According to MACE-MPA-0 (machine-learned potential), a sheet of Ti2Mo2TeSe7 has a mixing energy relative to isostructural TiMoSe₄ and TiMoTe₄ sheets of 5.561 meV per atom.

According to LDA, NbO₈TaVW in Pm, #6 has a N(E) within ~0.4 eV of EF of 0.508 states/eV per atom, a spin polarization around the Fermi energy of 23.51 %, a highest spin magnetic moment among all atomic sites of 1.025 Bohr magnetons and an energy of mixing ΔE_mix (reference states: Nb₂WVO₈ and Ta₂WVO₈, both in space group P2/m) of -2.041 meV per atom.

In experiments on Ge (P63/mmc), a = 3.986, c = 6.577 Å (nanostructure, synchrotron X-ray diffraction). In experiments on Ge (diamond, Fd-3m), the density is 5.35 g/cm³ (293 K). At the PBEsol level, 2H-Ge shows a lattice parameter along the a axis of 3.998 angstrom, a c-axis lattice parameter of 6.594 angstrom, a mass per unit volume of 5.286 g/cm³, a mean nearest-neighbour (NN) spacing of 2.453 angstrom and a shortest distance between non-H atoms of 2.453 angstrom.

According to LDA, Sb4Se3Te2S in Cm (remark: doubtful: it includes the strain energy of another functional's geometry) has a formation energy from the elements of -0.19 eV/atom.

According to r2SCAN, a (001)-oriented slab of BiSn (about 10 Å thick, with Zn for the outermost Sn) has a work function Φ of 4.03 eV.

Measurements on YGa2 (P6/mmm) find a volume of 21.05 Å³/atom (diffraction). According to PBE, YGa2 in P6/mmm has an atomic volume of 21.1 Å³/atom.

According to PBE, F₂HIn in P4/mmm, #123 has an atomic volume of 16.8 Å³/atom.

At the PBEsol level, Co₂Fe₃Ni in Cmmm, #65 shows an atomic volume of 11.1 Å³/atom.

According to HSE06, C substituting for N (site 4 of 4) in GeSi2N4 in Cc (1 in 16) has a calculated energy gap between occupied and unoccupied states of 2.390 eV, a total spin moment per cell of 1 Bohr magnetons and a highest spin magnetic moment among all atomic sites of 0.377 Bohr magnetons.

According to r2SCAN, the (110) facet of AsMoP in Cmc2₁, #36 (12.4 Å film) (remark: doubtful: it includes the strain energy of another functional's geometry) has a surface formation energy of 1.76 J m-2.

Experimentally, Ag2O (P-3m1) has a = 3.072, c = 4.941 Å (CdI2 type, phase obtained at high temperature and pressure). Experimentally, Ag2O (cubic, Pn-3m) has a density of 7.22 g/cm³ (298 K). At the r2SCAN level, hexagonal Ag2O in P-3m1 shows a lattice parameter along the a axis of 3.178 angstrom, a c-axis lattice parameter of 4.883 angstrom, a mass per unit volume of 9.011 g/cm³, a mean nearest-neighbour (NN) spacing of 2.314 angstrom and a minimum distance between any two atoms of 2.314 angstrom.

At the PBE+D3(BJ) level, the point defect Oᵢ× in HgO in P3₂21, #154 (under -0.75% of biaxial strain in the (0001) plane, 24-atom cell) shows a largest host-atom relaxation distance of 0.712 angstrom.

At the PBE level, a neutral Ta vacancy in TaNbC in P3m1 (27-atom cell) shows a mean outward NN displacement Δr around the defect of 0.084 angstrom and a largest host-atom relaxation distance of 0.084 angstrom.

At the TPSS level, Ti2TaVGe2Si6 in C2 (remark: doubtful: it includes the strain energy of another functional's geometry) shows a formation energy from the elements of -0.51 eV/atom.

When Na3Sb (P63/mmc) is measured, the electron affinity is 2.1 eV. At the WC level, the (10-10) facet of hexagonal Na₃Sb in P6₃/mmc, #194 (4.6 Å film) shows a conduction band minimum below the vacuum level of 2.35 eV.

At the rev-vdW-DF2 level, the point defect Snᵢ× in Pt₂S₃Se₃Sn in P3m1, #156 (36-atom cell, from the pure elements) shows an energy of formation of 0.91 eV.

According to PBE, a neutral Zn vacancy (site 2 of 3) in CdZn6O7 in C2/m (42-atom cell) (remark: doubtful: the moment doesn't fit the electron count, so bands are partly filled on this k-mesh) has a calculated maximum gap around the Fermi energy of 0.632 eV and a calculated energy gap between occupied and unoccupied states of 0.000 eV.

At the WC level, a neutral Ta vacancy in ZrTaB4 in P6/mmm (24-atom cell, from the pure elements) (remark: doubtful: it includes the strain energy of another functional's geometry) shows an energy of formation of 2.82 eV.

At the r2SCAN level, the point defect V_O× (3-fold site) in fergusonite NbO₄Y in C2/c, #15 (24-atom cell) shows a largest host-atom relaxation distance of 0.222 angstrom.

At the PBEsol level, the (110) facet of CNNbTi in P4/mmm, #123 (4.4 Å film) shows a calculated E_gap of 0.00 eV.

According to PBEsol, a neutral Hf vacancy in HfTiSi4 in F222 (36-atom cell) has a mean outward NN displacement Δr around the defect of -0.087 angstrom and a largest host-atom relaxation distance of 0.209 angstrom.

According to r2SCAN, the (001) facet of HfMgO₅Ti in C2/m, #12 (10.1 Å film) has an IP of 5.91 eV.

At the RPBE level, the point defect Ca_Sr (12-fold site) in n = 2 Ruddlesden–Popper O₇Sr₃Ti₂ (1 in 12) (remark: doubtful: it includes the strain energy of another functional's geometry) shows a substitution energy E_sub of 0.24 eV.

According to PBE, the (10-11) surface of rhombohedral Bi in R-3m (11.3 Å film) has a mean nearest-neighbour (NN) spacing of 3.124 angstrom, a film thickness (nucleus to nucleus) of 9.430 angstrom and a minimum distance between any two atoms of 3.121 angstrom.

According to PBE, a two-dimensional crystal of HfSSe in P-3m1, #164 (3 layers) (remark: doubtful) has a conduction band minimum below the vacuum level of 5.16 eV.

At the PET-MAD-S 1.6 (machine-learned potential) level, the point defect As_Se in CdSeSn₂Te₂ in P3m1, #156 (1 in 4) shows a substitution energy E_sub of 1.02 eV.

At the r2SCAN level, NiCu5 in C2/m (remark: doubtful: it includes the strain energy of another functional's geometry) shows a formation energy from the elements of 0.02 eV/atom.

At the PET-OMat-S+D3(BJ) (machine-learned potential) level, BiSbSeTe₂ in R3m, #160 shows an atomic volume of 31.1 Å³/atom.

According to r2SCAN+rVV10, a two-dimensional crystal of ordered In₀.₅Ga₀.₅Te in Pm, #6 (1 layer) has a conduction band minimum below the vacuum level of 3.87 eV.

Experimentally, SiO2 (amorphous) has an ionisation energy of 9.4 eV. According to HSE06, the (0001) surface of alpha-quartz SiO2 in P3221 (5.5 Å film) has an IP of 9.45 eV.

According to PBEsol, IrRu in R-3m, #166 has a lattice parameter along the a axis of 2.679 angstrom and a c-axis lattice parameter of 13.20 angstrom.

According to rev-vdW-DF2, a two-dimensional crystal of AsPSe₁₀Ti₂Tl₂ in Cm, #8 (1 layer) has a mean nearest-neighbour (NN) spacing of 2.439 angstrom, an out-of-plane distance between the outermost atoms of 3.568 angstrom, a lattice parameter along the a axis of 7.269 angstrom and a b-axis lattice constant of 20.97 angstrom.